Simulation summary

Compound & Space group & System & Method & Remark & Result & expt. \\
\hline
ScInZn2Al2O8 & Pm & 3 GPa & DFT (PBE) & doubtful & orientationally averaged effective hole mass (harmonic average) 1.835 m_0 & - \\
CdZn3Te4 & Amm2 & +0.8% uniaxial strain along [001] & bond-order (force field) & - & ΔE vs. the undeformed cell 0.213 meV atom⁻¹; axial stress under uniaxial loading (tensile positive) 0.296 GPa & - \\
LiScO2 (lithium scandium oxide) & P-6m2 & - & MACE-MPA-0 (machine-learned potential) & - & lowest zone-center optical phonon frequency (negative if imaginary) 233.2 cm^-1 & - \\
ordered In0.5Ga0.5S0.25Se0.75 & P3m1 & -2% uniaxial deformation along [11-20] & PBEsol+D3 & - & ΔE vs. the undeformed cell 2.267 meV atom⁻¹; axial stress under uniaxial loading (tensile positive) -1.451 GPa & - \\
In2GaP3 & P3m1 & - & B3PW91 & - & theoretical smallest direct gap 1.446 eV & - \\
GaAlNAs & Pmm2 & uniaxial ε_[100] = +1.5%, ε_⊥ = 0 & PW91 & doubtful & mean density of states in a window of roughly ±0.2 eV centred on E_F 0.111 states/eV per atom & - \\
AgGaS2 (silver gallium disulfide) & R3m & - & SevenNet-0+D3(BJ) (machine-learned potential) & - & volume per atom 19 Å^3/atom & AgGaS2 (I-42d): volume 21.15 Å³/atom (diffraction) \\
HfTiTaN3 & P-3m1 & - & DFT (PBE) & - & mean density of states in a window of roughly ±0.4 eV centred on E_F 0.375 states/eV per atom & - \\
InGa2Sb3 & C222_1 & - & MACE-MPA-0 (machine-learned potential) & - & heat of formation -0.1 eV/atom & - \\
L12 MnPt3 & Pm-3m & - & DFT (PBE) & - & net magnetic moment μ 1.1 μB per atom & saturation moment per atom 1.03 μB (Cu3Au type, 77 K) \\
ZrPb & Pnma & - & revTPSS & - & mean density of states in a window of roughly ±0.2 eV centred on E_F 0.323 states/eV per atom & - \\
ordered BaZr0.5Ti0.5O3 & Fm-3m & - & DFT (PBE) & - & lowest zone-center optical phonon frequency (negative if imaginary) 84.10 cm^-1; mean clamped-ion dielectric constant 5.636; static refractive index n(0) averaged over directions 2.374; linear birefringence (e-ray index minus o-ray index) 0.000 & - \\
FeSe (iron monoselenide) & Cmme & uniaxial ε_[010] = +3%, ε_⊥ = 0 & r²SCAN+rVV10 & - & net magnetic moment μ 0.0 μB per atom & - \\
In4C3N & Pm-3m & - & r²SCAN+rVV10 & - & mean density of states in a window of roughly ±0.2 eV centred on E_F 0.519 states/eV per atom & - \\
ordered Hf0.5Ti0.5NiSn & Pmn2_1 & ε_biax = +3% in the (100) plane & PET-MAD-S 1.6 (machine-learned potential) & without LO-TO splitting & highest Γ-point phonon frequency 238 cm^-1 & - \\
Ca2N & R-3m & - & DFT (PBE) & - & volume per atom 24 Å^3/atom & volume 24.02 Å³/atom (298 K, diffraction) \\
SnWO5 & I4mm & at 12 GPa & PET-OMat-S (machine-learned potential) & - & volume per atom 17 Å^3/atom & - \\
Tl2CdSe2O6 & R-3m & - & DFT (PBE) & - & volume per atom 18 Å^3/atom & - \\
HfTe5 (hafnium pentatelluride) & - & ultrathin sheet & hybrid DFT (HSE06) & doubtful: the step to a band edge, which was taken from another method's bands, may not hold here & workfunction 4.3 eV & - \\
ordered Ba0.25Sr0.25Ca0.5TiO3 & I4/mmm & ε_biax = +3% in the (001) plane & DFT (PBE) & - & theoretical smallest direct gap 1.783 eV & - \\
ordered Si3.5Ge0.5C3 & R3m & 4 GPa & DFT (LDA) & doubtful: the k-mesh, or the interpolation on it, may be too coarse & mean density of states in a window of roughly ±0.4 eV centred on E_F 0.131 states/eV per atom & - \\
Nd2SbO2 & I4/mmm & -1% biaxial strain in the (110) plane & DFT (PBE) & - & theoretical band-gap energy 0.0 eV & - \\
CsCl-type ruthenium monosilicide & - & +2% equibiaxial strain in (001), other strain components zero & optB88-vdW & - & theoretical band-gap energy 0.0 eV & unstrained RuSi (P213): band gap 0.26 eV (electrical transport) \\
ordered Sr0.5Ca0.5O & P-6m2 & -1% uniaxial deformation along [1-100] & DFT (PBEsol) & - & average transverse strain 0.249 % & - \\
CdZnO2 & P-4m2 & on the lattice of MgZnO2 & DFT (PBE) & - & mean NN distance 1.953 Å; ⟨d_NN⟩ (Cd site, 4-fold coordination) 2.100 Å & - \\
SiSCl2 & C2/m & - & DFT (r2SCAN) & - & mean density of states in a window of roughly ±0.2 eV centred on E_F 0.187 states/eV per atom & - \\
TlPbI3 & Pm-3m & - & MS2 & - & theoretical band-gap energy 1.2 eV & TlPbI3 (Cmcm): optical gap 2.17 eV (at an unstated temperature, by optical absorption, on a single crystal) \\
Mn3IrP & P-4m2 & - & WC & - & theoretical band-gap energy 0.0 eV & - \\
CuGaS2 (copper thiogallate) & R-3m & ε_biax = +1.5% in the (0001) plane & SevenNet-l3i5 (machine-learned potential) & - & volume per atom 16 Å^3/atom & unstrained CuGaS2 (I-42d): volume 18.75 Å³/atom (diffraction) \\
Cs2BaPbI6 & P4/mmm & - & MACE-MPA-0+D3(BJ) (machine-learned potential) & - & lowest zone-center optical phonon frequency (negative if imaginary) -29.93 cm^-1 & - \\
Ti2ZrMoC4 & C2/m & - & DFT (PBEsol) & - & heat of formation -0.7 eV/atom & - \\
ordered W0.5Mo0.5S0.5TeSe0.5 & Pmn2_1 & - & PBE+D3(BJ) & - & volume per atom 21 Å^3/atom & - \\